Cd₄P₆ICl (space group C2), -0.8% equibiaxial strain in (010); PBE0@PBE; computed band gap: 2.55 eV
PdNiIn3 (space group P3m1), -0.75% uniaxial strain along [11-20]; GGA-PBE; computed band gap: 0.00 eV
Ta₂LiKO₆ (space group R3); HSE06@PBE; computed band gap: 4.67 eV
SnCdO₂ (space group P2₁/m), at a pressure of 2 GPa; PBE0@PBE; computed band gap: 1.67 eV
4H-silicon carbide, uniaxially strained by +1% along [0001]; GW (G₀W₀@PBE); computed band gap: 3.04 eV; vs expt.: unstrained SiC (4H, P63mc): band gap = 3.3 eV
hcp technetium (space group P6₃/mmc), +2.4% strain along [11̄00], no Poisson relaxation; GGA-PBE; computed band gap: 0.00 eV; vs expt.: unstrained Tc (P63/mmc): band gap = 0 eV (a metal, no gap)
NiPt (space group R3̄m), fixed PtCu cell; optB88-vdW; computed band gap: 0.00 eV; vs expt.: unstrained Pt0.5Ni0.5 (alloy, disordered fcc, Fm-3m): band gap = 0 eV (a metal, no gap)
TaBiSr₂O₆ (space group P4/mmm); TPSS; computed band gap: 0.00 eV
Au2BiScO4 (space group P-3m1), -0.75% biaxial strain in the (0001) plane; HSE; computed band gap: 2.28 eV
AlGaO₃ (space group Cm), +0.75% equibiaxial strain in (001); HSE06@PBE; computed band gap: 4.98 eV; vs expt.: AlGaO3 (alloy, R-3c): band gap = 6.45 eV (film, XPS energy-loss onset)
Ge2InSbTe5 (space group P3m1), +0.8% uniaxial strain along [1-100]; rev-vdW-DF2; computed band gap: 0.00 eV
NbZr₂N₃ (space group I4/mmm), uniaxially strained by +1.5% along [001]; r²SCAN; computed band gap: 0.00 eV